With r2SCAN meta-GGA, we obtain for TiMoGe4 (P2/c) a ΔHf of -0.2 eV/atom. With DFT (PBE), we obtain for Co₃AuSi₆ (R-3m, #166) a ΔHf of -0.4 eV/atom. With PET-OMat-S (machine-learned potential), we obtain for ZrVSi₂ (Cmmm, #65) a ΔHf of -0.3 eV/atom. Calculations on AlBNAs (R3m, #160) with DFT (PBEsol) yield a ΔHf of -0.6 eV/atom. Calculations on B2 HfRu (Pm-3m, #221) with SevenNet-0 (machine-learned potential) yield a ΔHf of -0.8 eV/atom. In the lab, HfRu (Pm-3m) shows a formation enthalpy of -183.6 kJ/mol, or -0.9514 eV/atom (calorimetry). With DFT (PBE), we obtain for MgO2 (Pa-3) a ΔHf of -1.7 eV/atom. Measurements on MgO2 (Pa-3) find a formation enthalpy of -148.9 kcal/mol (298 K). Calculations on SrPbAsI (Pmm2) with rev-vdW-DF2 yield a ΔHf of -0.8 eV/atom. With DFT (PBEsol), we obtain for TiPtNi₂Si₄ (Pm, #6) a ΔHf of -0.5 eV/atom.